First-principles data

crystal & symmetry & case & method & remark & result & experimental value \\
\hline
CsAuTe & #51 & - & PBE & - & cell volume per atom 45.4 A^3/atom & volume = 39.55 Å³/atom (diffraction) \\
Pb$_{2}$ZnTeO$_{6}$ & #225 & - & r2SCAN & - & cell volume per atom 12.8 A^3/atom & - \\
α-lithium metaborate & - & - & HSE06 & - & calculated E$_{g}$^dir 7.13 eV; density ρ 2.17 g/cm³ & optical gap = 7.56 eV (vacuum-UV transmission cutoff), density = 2.18 g/cm³ \\
LiSr$_{3}$BeAs$_{3}$ & #11 & - & r2SCAN+rVV10 & - & density ρ 4.19 g/cm³; E$_{hull}$ (compound itself excluded from the hull) 1 meV/atom; E$_{coh}$ 3.72 eV atom⁻¹ & - \\
Sc$_{2}$FeRu & #139 & - & r2SCAN & - & ΔE$_{f}$ -0.25 eV atom⁻¹ & - \\
Rb$_{2}$TaNbSe$_{6}$ & #8 & - & r2SCAN+rVV10 & - & cell volume per atom 28.4 A^3/atom & - \\
TeOBr$_{2}$Cl$_{2}$ & #1 & - & HSE06 & - & calculated E$_{gap}$ 2.69 eV & - \\
HfHg$_{2}$ & #139 & - & r2SCAN & - & bulk modulus B$_{0}$ 96 GPa & - \\
NaOsAsO$_{6}$ & #149 & non-spin-polarized & r2SCAN & - & density ρ 5.66 g/cm³; E$_{coh}$ 4.54 eV atom⁻¹; Fermi-level density of states 0.173 per eV per atom & - \\
double perovskite Sr$_{2}$CoIrO$_{6}$ & #12 & - & r2SCAN & - & cell volume per atom 12.0 A^3/atom & - \\
Mo$_{7}$O(P$_{2}$O$_{7}$)$_{6}$ & #6 & - & r2SCAN+U & - & ΔE$_{f}$ -2.31 eV atom⁻¹ & - \\
WMoPt$_{2}$ & #123 & - & r2SCAN & - & bulk modulus B$_{0}$ 307 GPa & - \\
MgZn$_{3}$O$_{4}$ & #8 & - & r2SCAN & - & cell volume per atom 11.8 A^3/atom & - \\
cesium phosphate & #11 & - & PBE & - & density ρ 4.48 g/cm³; E$_{hull}$ (compound itself excluded from the hull) 6 meV/atom; E$_{coh}$ 4.39 eV atom⁻¹ & - \\
NOCl2 & P-1 & - & r2SCAN+D3 & - & density ρ 1.89 g/cm³ & - \\
CaLu$_{2}$O$_{2}$F$_{4}$ & #2 & - & HSE06 & - & cell volume per atom 12.0 A^3/atom & - \\
Cs2Sn(OH)6 & R-3 & - & r2SCAN+rVV10 & - & ΔE$_{f}$ -1.47 eV atom⁻¹ & - \\
FeVMoO7 & Pmn21 & - & r2SCAN+U & - & magnetic moment per atom 0.00 μB/atom & - \\
LaLu(BO3)2 & R-3 & - & r2SCAN & - & magnetic moment per atom 0.00 μB/atom & - \\
CuAuI$_{2}$ & #72 & - & r2SCAN+rVV10 & - & ΔE$_{f}$ -0.08 eV atom⁻¹ & - \\
Na$_{3}$MnO$_{4}$ & #31 & - & r2SCAN+rVV10 & the magnetic order is undecided & maximum local magnetic moment 1.47 μB; spontaneous magnetization 0.20 T; energy by which FM order is favored over the best competing order 0.0 meV per magnetic atom & - \\
AsO2Cl3 & P-1 & - & r2SCAN+D4 & - & ΔE$_{f}$ -0.60 eV atom⁻¹ & - \\
Rb$_{2}$Na$_{4}$(O$_{2}$)$_{3}$ & #187 & - & HSE06 & - & ΔE$_{f}$ -1.00 eV atom⁻¹ & - \\
NaLi$_{2}$As & #225 & - & r2SCANh & - & calculated E$_{g}$^dir 2.80 eV; density ρ 2.86 g/cm³; E$_{hull}$ (compound itself excluded from the hull) 18 meV/atom & - \\